Benchmark for C3H9N3O3 (P-1)

Volume
- calculated, r²SCAN+rVV10: 9.03 Å³/atom
- measured: 9.51 Å³/atom (120 K, diffraction)